Computed values

## Ag₂InGaSe₂Te₂ in No. 5, (100) facet, 15.6 Å thick film
HSEsol results
calculated smallest direct gap: 0.900 eV

## CsPbCl₂Br in No. 127
HSE results
calculated smallest direct gap: 2.720 eV
expt.: CsPbCl2Br (alloy, Pnma): band gap 2.88 eV

## Hf₃N₄ (trihafnium tetranitride) in No. 12, (001) facet, 10.8 Å thick film
HSE results
calculated smallest direct gap: 2.999 eV
expt.: bulk Hf3N4 (cubic Th3P4 type, I-43d): band gap 1.8 eV (nearly direct; spectroscopy combined with theory, soft X-ray spectroscopy)

## calcium titanium nitride (CaTiN₂) in No. 59
LDA results
calculated smallest direct gap: 0.688 eV

## AlAsSiS in No. 156, nanosheet, 1-layer-thick film
r2SCAN+D3(BJ) results
calculated smallest direct gap: 2.810 eV

## Ba2AuP in Fm-3m, (110) surface, 11.0 Å film
HSE results
calculated smallest direct gap: 1.199 eV

## beryllium mercury zinc telluride (Be₂HgZnTe₄) in No. 156, (11-20) facet, 4.2 Å thick film
HISS results
calculated smallest direct gap: 3.594 eV

## Mg2SiO4 in Fddd, (001) surface, 13.5 Å film
HSE results
calculated smallest direct gap: 5.133 eV
expt.: bulk Mg2SiO4 (forsterite, Pnma): band gap 8.7 eV (300 K, normal-incidence specular reflectance)

## barium scandium gold telluride (BaScAuTe₃) in No. 11, (001) facet, 9.6 Å thick film
GGA-PBEsol results
calculated smallest direct gap: 0.603 eV

## calcium mercury iodide (CaHgI₂) in No. 166
HSEsol results
calculated smallest direct gap: 4.323 eV

## Sn₃Ge₂Si in No. 119, (100) facet, slab thickness 8.6 Å, H-passivated
HSEsol results
calculated smallest direct gap: 1.475 eV

## In₂Te₅ (diindium pentatelluride) in No. 12, nanosheet, 1-layer-thick film
HSE06+D3 results
calculated smallest direct gap: 2.038 eV

## Ba₂TlPCl₂ in No. 187, (11-20) facet, 6.6 Å thick film
GGA-PBEsol results
calculated smallest direct gap: 0.186 eV

## BeCd₂SeTe₂ in No. 44, (010) facet, 8.5 Å thick film
HSE results
calculated smallest direct gap: 2.011 eV

## Ag2CdSiSeTe3 in Cm, (010) surface, 17.5 Å film
GGA-PBEsol results
calculated smallest direct gap: 0.679 eV

## gallium aluminum arsenide (Ga₂Al₃As₅) in No. 8
HSE03 results
calculated smallest direct gap: 2.011 eV

## Mg2Zn3S4Te in R3m, (11-20) surface, 7.9 Å film
r²SCAN results
calculated smallest direct gap: 2.702 eV

## cesium sodium scandium hydride (Cs₂NaScH₆), (110)-oriented slab, approx. thickness 9 Å, F instead of the outermost H
r²SCAN results
calculated smallest direct gap: 3.372 eV

## SrReO3 in C2/m, (100) surface, 12.3 Å film
HSE results
calculated smallest direct gap: 1.790 eV

## BNbO₄ in No. 216, (110) facet, 8.1 Å thick film
HISS+SOC results
calculated smallest direct gap: 2.345 eV

## SnSSe in No. 10, nanosheet, 2-layer slab
LDA results
calculated smallest direct gap: 0.825 eV

## ScSCl in Pmmn, sheet, 1 layer
LDA results
calculated smallest direct gap: 1.970 eV

## Ba₂CaSeO₆ in No. 225, (110) facet, 5.8 Å thick film
r²SCAN results
calculated smallest direct gap: 2.273 eV

## Cu2CdGeS4 in I-42m, (100) surface, 8.2 Å film
HSE results
calculated smallest direct gap: 1.483 eV
expt.: bulk Cu2CdGeS4 (orthorhombic wurtzite-like, Pmn21): band gap 2.05 eV (quoted from earlier experiment)

## PbZnSe2 in P63mc
evGW0@PBEsol results
calculated smallest direct gap: 1.874 eV

## scandium indium aluminum nitride (ScInAl₂N₄) in No. 12
HSE results
calculated smallest direct gap: 3.289 eV

## Cd3HgSe4 in Pmc21, (010) surface, 14.9 Å film
GGA-PBEsol results
calculated smallest direct gap: 0.736 eV

## LaNbO4 in P2/c, (010) surface, 5.7 Å film
HSEsol+SOC results
calculated smallest direct gap: 5.906 eV
expt.: bulk LaNbO4 (monoclinic fergusonite, C2/c): band gap 4.35 eV (powder, UV-vis diffuse reflectance)

## SnGeSeTe in No. 160, (11-20) facet, 4.2 Å thick film
HSEsol results
calculated smallest direct gap: 1.823 eV

## tin telluride (Sn₂Te₅) in No. 12, (010) facet, 4.3 Å thick film
HSE results
calculated smallest direct gap: 1.669 eV

## lithium strontium arsenide (Li₄SrAs₂) in No. 166, (11-20) facet, 8.7 Å thick film
HSE results
calculated smallest direct gap: 1.698 eV

## BaZnO2 in Pnma
r2SCAN+SOC results
calculated smallest direct gap: 2.881 eV